First-principles data

## BaMoO₃ in #63
MACE-MPA-0 (machine-learned potential) results
volume: 14.7 Å³/atom

## Se₃W in #130, ε_biax = -3% in the (001) plane
GFN1-xTB (tight binding) results
volume: 26.3 Å³/atom

## cubic K₃Sb in #225, under 2 GPa pressure
PBE+D3 results
volume: 33.8 Å³/atom
experimental value: K3Sb (Fm-3m) at ambient pressure: volume 38.29 Å³/atom (diffraction)

## BiGaGe₂Te₅ in #156
rev-vdW-DF2 results
volume: 29.0 Å³/atom

## CrPS₄ in #12, magnetic moments reversed on every other (110) plane
optB88-vdW results
volume: 20.3 Å³/atom
experimental value: CrPS4 (C2): volume 20.16 Å³/atom (diffraction)

## ordered Hg₀.₅Zn₀.₅S₀.₅Te₀.₅ in #156, under 6 GPa pressure
SevenNet-0 (machine-learned potential) results
volume: 24.9 Å³/atom

## ordered CsSn₀.₅Ge₀.₅Br₃ in #83, ε_biax = +1.6% in the (100) plane
SevenNet-l3i5 (machine-learned potential) results
volume: 38.6 Å³/atom

## ordered HgS₀.₅Se₀.₅ in #123
SevenNet-0 (machine-learned potential) results
volume: 23.3 Å³/atom

## Pt3PdGe4 in Pm, +1% uniaxial strain along [010]
DFT-PBE results
volume: 16.9 Å³/atom

## Ba₂O₆SnTi in #225, ε_biax = +2.25% in the (110) plane
PET-OMAD-S (machine-learned potential) results
volume: 13.7 Å³/atom

## BiGeS₄Sb in #119
DFT-PBE results
volume: 24.3 Å³/atom

## Ba2SrTi3O9 in Pmm2
DFT-PBE results
volume: 13.0 Å³/atom

## L12 MnPt₃ in #221
DFT-r2SCAN results
volume: 15.0 Å³/atom
experimental value: volume 14.80 Å³/atom (diffraction)

## Al₃CoIr₂ in #12, uniaxial strain ε = +1.2% along [010]
DFT-PBEsol results
volume: 12.8 Å³/atom

## Al₂AsInN₂ in #156
TPSS results
volume: 16.1 Å³/atom

## CuTe₆Zn₅ in #156
DFT-PBEsol results
volume: 28.2 Å³/atom